Task: estimate the PBEsol result for AlIn5As6 (Cm) (under uniaxial strain of +2% in the [010] direction).
Answer: volume 27.3 Å³ per atom

Q: What does PBE give for MoP (P-6m2)?
A: The volume is 14.5 Å³ per atom.
In experiments on it, the volume is 14.35 Å³/atom (diffraction).

Q: What does r2SCAN give for scandium niobate (ScNbO4) (Cmmm) (+2.4% [100]/[001] shear strain)?
A: The hole mass (harmonic mean over directions) is 2.055 m_e, the energy relative to the unstrained cell is 2.810 meV/atom and the shear stress is 3.142 GPa.

Q: What does HSE06 give for SnGe7Si4 (P3m1)?
A: The calculated band gap is 0.16 eV.

Q: What does PBE give for MnNi3 (P4/mmm) (remark: not the ground state)?
A: The formation energy is 0.02 eV per atom.

Q: What does HSE06 give for PtO8ICl (R3)?
A: The calculated band gap is 1.10 eV.

Q: What does PBE+D3(BJ) give for ε-indium monoselenide ((0001) plane strained biaxially by +2%)?
A: The volume is 29.7 Å³ per atom.

Q: What does PBEsol give for Sr2SnPbO6 (I4/m) (remark: without LO-TO splitting)?
A: The highest zone-center phonon frequency is 681 cm⁻¹.

Task: estimate the LDA result for BaAl2SnO6 (P4/mmm).
Answer: density of states within about 0.2 eV of the Fermi level 0.242 states/eV per atom

Q: What does optB88-vdW give for InSb3Se3Te3 (Cm) (remark: doubtful: the gap is so narrow that the bands may be inverted)?
A: The mean electron effective mass is 0.23 electron masses.

Task: estimate the PET-OMat-S (machine-learned potential) result for TiNb2N3 (P-3m1) (remark: without LO-TO splitting).
Answer: highest zone-center phonon frequency 544 cm⁻¹

Task: estimate the PET-OMAD-S (machine-learned potential) result for Sn2GeSiN4 (Pmc21).
Answer: volume 13.2 Å³ per atom

Task: estimate the optB88-vdW result for W3NbS7Se (P3m1) (+2% (0001) biaxial strain, out-of-plane dimension fixed) (remark: doubtful).
Answer: density of states within about 0.4 eV of the Fermi level 0.197 states/eV per atom

Q: What does r2SCAN give for germanium carbide (GeC) (P3m1) ((0001) plane strained biaxially by -4.5%) (remark: without LO-TO splitting)?
A: The highest zone-center phonon frequency is 835 cm⁻¹.

Task: estimate the rev-vdW-DF2 result for WMoSe2Te2 (P3m1) (-0.8% uniaxial strain along [1-100]).
Answer: energy relative to the unstrained cell 0.730 meV/atom and uniaxial stress, positive in tension -1.212 GPa

Q: What does PBEsol give for RbLiTa2O6 (R32) (in the KLiTa2O6 lattice)?
A: The calculated band gap is 2.41 eV.

Q: What does MACE-MPA-0 (machine-learned potential) give for SrTi2SnO6 (P4/mmm)?
A: The shear modulus (Hill average) is 91.85 GPa, the Young's modulus (Hill average) is 235.4 GPa, the elastic constant C11 is 303.9 GPa, the elastic constant C12 is 113.7 GPa, the elastic constant C13 is 115.4 GPa and the elastic constant C33 is 317.9 GPa.

Task: estimate the PBEsol result for CoNiGeSi (P21/m) (+1% biaxial strain in the (010) plane).
Answer: density of states within about 0.2 eV of the Fermi level 0.373 states/eV per atom, energy relative to the unstrained cell 1.128 meV/atom and mean in-plane stress, positive in tension 1.360 GPa

Q: What does MACE-MPA-0 (machine-learned potential) give for berlinite (aluminium phosphate) (P3121) ((11-20) plane strained biaxially by -0.8%)?
A: The volume is 13.7 Å³ per atom.
Experimentally, unstrained AlPO4 (P3121) has a volume of 12.86 Å³/atom (diffraction).

Q: What does LDA give for Zr3GeO8 (I-42m) ((001) plane strained biaxially by +2.4%)?
A: The volume is 10.9 Å³ per atom.
As measured, unstrained Zr3GeO8 (I-42m) has a volume of 10.91 Å³/atom (diffraction).

Q: What does PBE give for TiSnO4 (Pnc2) (-0.8% uniaxial strain along [010])?
A: The mean electron effective mass is 1.10 electron masses.

Q: What does PBE give for In3GaBr3 (Pm-3m)?
A: The bulk modulus is 23 GPa.

Task: estimate the PBE result for disodium tellurite (Na2TeO3) (Pma2) (under uniaxial strain of +0.75% in the [100] direction).
Answer: calculated band gap 2.54 eV

Q: What does PBE give for TiMoH (Cm) (-0.8% biaxial strain in the (100) plane)?
A: The volume is 11.4 Å³ per atom.

Task: estimate the PBEsol result for TaNbN2 (P-6m2).
Answer: density of states within about 0.2 eV of the Fermi level 0.197 states/eV per atom and mean Fermi velocity 4.345 10⁵ m/s

Q: What does PBEsol+D3(BJ) give for Mg3CTe (Pm-3m) ((001) plane strained biaxially by +1.6%)?
A: The energy relative to the unstrained cell is 4.472 meV/atom and the mean in-plane stress, positive in tension is 2.491 GPa.

Q: What does PET-OMAD-S (machine-learned potential) give for YSc6InN8 (Cmmm) ((001) plane strained biaxially by +4.5%)?
A: The volume is 12.6 Å³ per atom.

Task: estimate the MACE-MPA-0 (machine-learned potential) result for hexagonal copper monoselenide (initial structure: P63/mmc) (remark: doubtful: it includes the strain energy of another functional's geometry).
Answer: formation energy -0.13 eV per atom
Experimentally, CuSe (P63/mmc) has a formation enthalpy of -39.5 kJ/mol (α, 298.15 K, direct synthesis calorimetry).

Task: estimate the LDA result for GaB3N2P2 (Amm2) (at a pressure of 3 GPa).
Answer: volume 10.0 Å³ per atom

Task: estimate the PBE result for LiCo2O4 (P2/m) (uniaxially strained by +1.5% along [010], zero transverse strain) (remark: doubtful).
Answer: density of states within about 0.2 eV of the Fermi level 0.548 states/eV per atom and energy relative to the unstrained cell 2.109 meV/atom

Task: estimate the r2SCAN result for LiPt7 (Fm-3m) (+1.6% uniaxial strain along [110]).
Answer: volume 14.9 Å³ per atom
In experiments on unstrained LiPt7 (Fm-3m), the volume is 14.41 Å³/atom (diffraction).

Q: What does PET-OMat-S (machine-learned potential) give for Fe4PtNi3 (I4/mmm)?
A: The volume is 12.0 Å³ per atom.